Calculated properties

r2SCAN+U predicts that LiCr(CO3)2 (space group R-3) (remark: the magnetic order is undecided) has a magnetic moment of 0.3 μB/atom. r²SCAN predicts that Be2Os4Si3 (space group #65) has a cell volume per atom of 12 A^3/atom. r²SCAN gives Na2Fe(SO4)2·2H2O (space group #2) a cell volume per atom of 10 A^3/atom. r2SCAN+rVV10 gives Ca5Se4I2 (space group #164) a formation energy per atom of -2.2 eV atom⁻¹. r²SCAN predicts that MnYB4 (space group #55) has a magnetic moment of 0.0 μB/atom. r2SCAN+rVV10 fit to orders gives beta-CoCsO2 (transition: Néel) a Curie-Weiss temperature from energy mapping of -273 K, a magnon band width W_mag (fit to spin configurations) of 219 meV and a magnon velocity vm by energy-mapping analysis of 50.0 km s⁻¹. r2SCAN+rVV10 gives AuCd3CsTe4 (space group #21) a crystal density of 6.16 g/cm3, an energy relative to the most stable decomposition products of 8 meV/atom and an atomization energy per atom of 2.67 eV atom⁻¹. r²SCAN predicts that AlAuMn (space group #107) has a maximum local moment m_max of 3.70 μB, a saturation magnetization of 0.91 T, a magnitude of the spin polarisation P at the Fermi energy of 34 % and a lowest energy among non-FM spin configurations, referenced to FM of 5 meV per magnetic atom. HSE gives monoclinic aluminum orthoniobate a calculated direct gap Eg^dir of 5.37 eV. r2SCAN+D4 gives AsBrCl4 (space group #215) a formation energy per atom of -0.5 eV atom⁻¹. r2SCAN+rVV10 predicts that Cs3TeCl (space group #194) has a formation energy per atom of -1.6 eV atom⁻¹. r²SCAN predicts that barium metaborate (BaB2O4) (space group #41) has a cell volume per atom of 14 A^3/atom. As measured, BaB2O4 (R3c) has a volume of 13.84 Å³/atom (123 K, diffraction).